First-principles data

The (11-2) facet of CoTb₂GeO₆ [P2₁/c, no. 14] was studied in r2SCAN+rVV10, where its specific surface energy equals 1.64 J/m².

The (100) facet of AlGe₃Sb [Pnma, no. 62] was studied in r2SCAN+rVV10, where its VBM depth below vacuum equals 4.51 eV.

Within RPBE, In₆SnO₁₄H₇ [P1, no. 1] (compare: mixture) is found to have a volume calculated with the RPBE functional of 10.88 Å³/atom and a ΔEf (RPBE) of -1.191 eV per atom.

Within r2SCAN, AlNi₄Fe₅ [P4/m, no. 83] is found to have a ρ of 7.79 g/cm³, an E_compound − E_competing phases of 63 meV per atom, a cohesive energy (E_coh) of 4.69 eV per atom and a DOS at EF of 0.67 per eV per atom.

Within r2SCAN, PbPoO₃ [Cc, no. 9] is found to have a ρ of 9.20 g/cm³, an E_compound − E_competing phases of 35 meV per atom and a cohesive energy (E_coh) of 3.82 eV per atom.

Within r2SCAN, TlBiHf2(BO3)4 [P-1] is found to have a modulus of rigidity (G) of 44 GPa and an E-modulus of 116 GPa.

Within r2SCAN, calcium orthostannate [Pbca, no. 61] is found to have a net magnetic moment μ of 0.00 μ_B/atom.

mercurous molybdate [P2₁/c, no. 14] was studied in HSE06, where its computed band gap Eg equals 3.46 eV.

V₃Ir₂AlO₁₂ [Imm2, no. 44] was studied in r2SCAN+U, where its ρ equals 5.91 g/cm³ and its E_compound − E_competing phases equals 55 meV per atom.

As measured, FeAl (Pm-3m) has a volume of 12.32 Å³/atom (diffraction). Within r2SCAN, iron monoaluminide [P4/mmm, no. 123] is found to have a mean atomic volume of 12.6 Å³/atom.

Within r2SCAN, for the best-conducting or the mean polarisation, Co₃GeSi₅ [Cmce, no. 64] (remark: above a zero of ε1 at 1.86 eV that is too damped to count) is found to have a lowest plasmon energy for the most conductive or the average polarisation of 21.86 eV.

ordered K₀.₅Na₀.₅MoO₂ [C2/m, no. 12] was studied in PBEsol+U (remark: without LO-TO splitting), where its top zone-centre optical mode equals 527 1/cm.

Within r2SCAN, the (110) surface of Ca2ZrTiSi2O10 [P-1] is found to have a VBM depth below vacuum of 6.82 eV.

ordered Ta₀.₅Nb₀.₅Re [Fm-3m, no. 225] was studied in r2SCAN, where its energy width of the hyperbolic regime equals 0.00 eV, its chroma C* equals 7, its lightness in CIE L*a*b* colour space equals 81, its CIE a* equals 2, its b* value equals 6 and its lowest plasma energy ħω_p over all polarisations equals 5.02 eV.

Li2CrVO4 [P2/m] was studied in r2SCAN+U (remark: the magnetic order is undecided), where its net magnetic moment μ equals 0.12 μ_B/atom.

ordered CdGe₀.₇₅Si₀.₂₅As₂ [P-4, no. 81] was studied in r2SCAN+rVV10, where its bulk modulus equals 66 GPa.

Within r2SCAN+rVV10, the (111) facet of Ag₂GeTe₃ [Cc, no. 9] (remark: perhaps lowered by a distortion) is found to have a specific surface energy of 0.41 J/m².

Within r2SCAN, the (31-1) facet of Co₂Fe₆Mn [C2/m, no. 12] is found to have a work function φ of 4.15 eV.

Within Boltzmann equation in r2SCAN+rVV10, NiPtS2Br2 [P-3m1] (temperature: 300) (remark: without scattering by spins) is found to have an average lattice thermal conductivity at 300 K from the Boltzmann transport equation with r2SCAN of 26.55 W/(m·K), a minimum principal component of κph(300 K) from the BTE at the r²SCAN level of 0.85 W/(m·K) and a ratio of the largest to the smallest principal lattice thermal conductivity at 300 K in r2SCAN with van der Waals interactions of 46.5.

CaNaCsI₃Br [Pnma, no. 62] was studied in r2SCAN, where its formation energy from the elements equals -1.82 eV per atom.

Within r2SCAN, Be2SiO4 [R-3] (temperature: 300, grain: 1000) is found to have a lattice thermal conductivity along the most conductive direction at 300 K (BTE, r2SCAN) of 80.95 W/(m·K), a r2SCAN-BTE orientationally averaged lattice thermal conductivity at 300 K in the isotopically pure limit of 60.98 W/(m·K), a four-phonon scattering fraction for heat-carrying modes at 300 K from the Boltzmann transport equation with r2SCAN of 2.7 %, a phonon mean free path at which the normalized cumulative κL reaches 0.5 (BTE with r2SCAN, T = 300 K) of 167.6 nm, an a-axis lattice thermal conductivity at 300 K (r2SCAN, phonon BTE) of 50.23 W/(m·K) and a lattice thermal conductivity along the b axis at 300 K (BTE, r2SCAN) of 50.23 W/(m·K).

Ac3Au3As4 [I-43d] was studied in r2SCAN, where its fully quasi-harmonic mean linear thermal expansivity at T = 300 K computed with r2SCAN equals 19.4 10⁻⁶/K and its proportion of the positive part of the thermal expansion coefficient α at 300 K cancelled by phonons with Grüneisen parameter γ < 0, from the r2SCAN functional equals 0.00 %.

Within r2SCAN+U, the (010) facet of bismuth ferrite [Cc, no. 9] is found to have a VBM depth below vacuum of 5.54 eV.

Within r2SCAN+U, sodium nickel oxide [C2/m, no. 12] is found to have a mean atomic volume of 9.9 Å³/atom.